Calculated properties

When Cl2O5SnTa2 (space group No. 139) is calculated with r²SCAN+rVV10, the bulk modulus K is 56 GPa. We ran r²SCAN+rVV10 on AgFSeSr (space group No. 129) and found that its bulk modulus K is 63 GPa. When LaCuZn4Si2 (space group P4/mmm) is calculated with r2SCAN, the bulk modulus K is 92 GPa. We ran PBE on AgLaMg (space group No. 189) and found that its bulk modulus K is 47 GPa. We ran r²SCAN+rVV10 on BHgO2 (space group No. 14) and found that its bulk modulus K is 40 GPa. When Ba2F6Mg (space group No. 139) is calculated with r2SCAN, the bulk modulus K is 68 GPa. When Al3Pt8Sc5 (space group No. 221) is calculated with PBE, the bulk modulus K is 147 GPa. When AlCrMnOs (space group No. 216) is calculated with r2SCAN, the bulk modulus K is 171 GPa. When B4Co4Pr (space group No. 86) is calculated with PBE, the bulk modulus K is 210 GPa. When ClLi2N3 (space group No. 11) is calculated with PBE, the bulk modulus K is 7 GPa. We ran r²SCAN+rVV10 on antimony trioxide (Sb2O3) (space group No. 11) and found that its bulk modulus K is 24 GPa. When Sb2O3 (orthorhombic beta (valentinite), Pccn) is measured, the bulk modulus is 40 GPa (powder, 300 K, synchrotron XRD in diamond anvil cell). When ScHfW2B6 (space group Amm2) is calculated with r2SCAN, the bulk modulus K is 281 GPa. We ran r2SCAN on ThReO4(PO4) (space group I-4m2) and found that its bulk modulus K is 65 GPa. When KNaBe2F6 (space group C2/m) is calculated with r2SCAN, the bulk modulus K is 32 GPa. When LiPbYb2 (space group No. 225) is calculated with r2SCAN, the bulk modulus K is 36 GPa. When ScBe (space group Pm-3m) is calculated with r2SCAN, the bulk modulus K is 84 GPa. When Pd2Si2Y (space group No. 129) is calculated with r2SCAN, the bulk modulus K is 143 GPa. We ran r2SCAN on HfNi4Ga3 (space group Im-3m) and found that its bulk modulus K is 168 GPa. When Tl2Bi2SnS6 (space group P-31m) is calculated with r²SCAN+rVV10, the bulk modulus K is 40 GPa. When Hg4NiRh (space group No. 123) is calculated with r2SCAN, the bulk modulus K is 96 GPa. We ran r2SCAN on copper metasilicate (CuSiO3) (space group No. 51) and found that its bulk modulus K is 46 GPa. When HLa2N3Si (space group No. 71) is calculated with r2SCAN, the bulk modulus K is 167 GPa. We ran PBE on N3Nb4 (space group No. 221) and found that its bulk modulus K is 286 GPa. We ran r2SCAN on α-lithium aluminate (space group No. 166) and found that its bulk modulus K is 156 GPa. We ran r2SCAN on Lu4Pb2RbTe3 (space group No. 166) and found that its bulk modulus K is 44 GPa. When Cu3Be7B2 (space group R3m) is calculated with PBE, the bulk modulus K is 155 GPa. We ran r²SCAN+U on Al3VO6 (space group R3) and found that its bulk modulus K is 246 GPa. We ran r2SCAN on UTa4N5 (space group P63/mmc) and found that its bulk modulus K is 274 GPa. When B4CrZr (space group No. 65) is calculated with PBE, the bulk modulus K is 252 GPa. When AuGa (space group No. 62) is calculated with r2SCAN, the bulk modulus K is 100 GPa. When CsF4Ho (space group No. 12) is calculated with r²SCAN+rVV10, the bulk modulus K is 40 GPa. When EuP2Pd2 (space group No. 139) is calculated with r2SCAN, the bulk modulus K is 121 GPa.